## intermetallic Ca₂Rh (I4/mcm, no. 140), neutral rhodium vacancy, 24-atom supercell
HISS results
average DOS within approximately ±0.4 eV of the Fermi level: 0.438 states/eV per atom

## Hf₈CN₇ (P2/m, no. 10), neutral hafnium vacancy (site 4 of 4), 32-atom supercell
r²SCAN results
average DOS within approximately ±0.4 eV of the Fermi level: 0.233 states/eV per atom

## intermetallic Ir₄RhAl₅ (P4/mmm, no. 123), (110) face, 4.2-Å-thick slab
PBEsol results
average DOS within approximately ±0.2 eV of the Fermi level: 0.742 states/eV per atom

## SrTiO3 (P21/m), (010) surface, 7.7 Å film
PBEsol results
ionization potential (IP): 5.29 eV
lab value: SrTiO3 (cubic perovskite, Pm-3m): ionisation energy 7.5 eV ((001) face, photoelectron spectroscopy)

## In₃Ga₃STe₅, neutral tellurium-on-sulfur antisite defect in a sheet, 60-atom supercell
HSE06 results
separation of the outermost nuclei along the surface normal: 5.935 Å
mean radial shift ⟨Δr⟩ of the defect's first neighbours (negative if inward): 0.088 Å
maximum host-atom displacement Δr_max: 0.178 Å

## intermetallic TaV₅Rh₂ (P4̄m2, no. 115), molybdenum replacing tantalum, substituted fraction x = 1/4
PBEsol results
average DOS within approximately ±0.4 eV of the Fermi level: 1.011 states/eV per atom

## Ta2Mo3CrC6 (P3m1), neutral Ta vacancy (site 1 of 2), 48-atom cell, from the pure elements
r²SCAN results
ΔEf: 4.32 eV

## La₂Fe₂CoPtB₄ (C222, no. 21)
PBEsol results
remark: doubtful: it relaxed to a cell whose proportions differ from the given one's by over 8%
polycrystalline longitudinal sound velocity: 5.503 km s⁻¹
speed of sound (shear waves, polycrystal): 3.157 km s⁻¹
ΘD (elastic): 436.4 K

## magnesium yttrium chromium sulfide (Mg₂Y₃CrS₈) (R3̄m, no. 166), bromine replacing sulfur (next to 1 Mg and 3 Y), substituted fraction x = 1/16
HSE06 results
computed largest Eg near the Fermi energy: 1.744 eV
computed occupied-unoccupied gap: 0.000 eV
M_tot per cell: 7 Bohr magnetons
highest spin magnetic moment among all atomic sites: 3.481 Bohr magnetons

## silver lead tin chloride (Ag₂PbSnCl₆) (R3, no. 146), zinc replacing silver (site 2 of 2), doped with 25% zinc
LDA results
remark: doubtful
M_tot per cell: 0.340 Bohr magnetons
highest spin magnetic moment among all atomic sites: 0.058 Bohr magnetons

## lanthanum platinum germanide (La₃Pt₄Ge₂) (C2/m, no. 12)
PBEsol results
remark: without LO-TO splitting
highest optical phonon frequency at Γ: 238 1/cm

## yttrium niobium oxide (Y₃NbO₇) (C222₁, no. 20)
LDA results
hole eff. mass (directional harmonic avg.): 1.764 m0

## Bi₂Sb₄Se₃Te₆ (Cm, no. 8)
rVV10 results
ΔEf: -0.22 eV/atom

## Ag₅Ge₂O₆ (P3̄1m, no. 162), neutral germanium-on-silver antisite defect (10-fold site), 39-atom supercell
HSE12s results
average DOS within approximately ±0.4 eV of the Fermi level: 0.118 states/eV per atom

## Pb₇S₅Se₂ (P1̄, no. 2), aluminum replacing lead (site 1 of 4), substituted fraction x = 1/14
HSE06 results
computed largest Eg near the Fermi energy: 1.081 eV
computed occupied-unoccupied gap: 0.000 eV

## intermetallic FePt₂Au (P4/mmm, no. 123)
PET-OMat-S (machine-learned potential) results
elastic stiffness coefficient c44: 57.58 GPa
isotropic Poisson ratio (VRH): 0.358
polycrystalline longitudinal sound velocity: 3.683 km s⁻¹
speed of sound (shear waves, polycrystal): 1.730 km s⁻¹
ΘD (elastic): 233.2 K

## Ge (P3̄m1, no. 164), substitutional tantalum, substituted fraction x = 1/36
PET-OMat-S (machine-learned potential) results
substitutional energy: 2.92 eV

## intermetallic Nb₅Al₃, (101) film, around 11 angstroms thick, outermost niobium swapped out for zirconium
HSE06 results
computed energy gap: 0.00 eV

## VOBr₂ (Immm, no. 71)
HSE06+D3(BJ) results
highest spin magnetic moment among all atomic sites: 0.902 Bohr magnetons

## NbVO5 (P21/m), (010) surface, 5.5 Å film
vdW-DF results
ionization potential (IP): 7.17 eV

## ZrTa2NbN4 (P4mm), (110) surface, 11.0 Å film
r²SCAN results
average nearest-neighbor distance: 2.146 Å
film thickness t from the outermost nuclear positions: 9.320 Å
minimum interatomic distance: 2.044 Å

## MgTiCuIn, (110) film, about 11 Å thick, with Al for the outermost In
HSE06 results
average DOS within approximately ±0.2 eV of the Fermi level: 0.343 states/eV per atom
DOS spin polarization near EF: 6.97 %
highest spin magnetic moment among all atomic sites: 1.147 Bohr magnetons

## ZrGeSeTe₃ (Cmc2₁, no. 36), sheet, 2 monolayers
r2SCAN+D3(BJ) results
ionization potential (IP): 4.94 eV

## Y₈Si₃PTe₄ (R3̄m, no. 166), gadolinium replacing yttrium (next to 3 Si and 3 Te), substituted fraction x = 1/16
PBEsol results
unit-cell parameter a: 8.296 Å
unit cell dimension c: 20.93 Å
average bond length at the dopant site (6 nearest neighbors): 2.975 Å
atomic volume change ΔΩ/Ω0: 0.155 %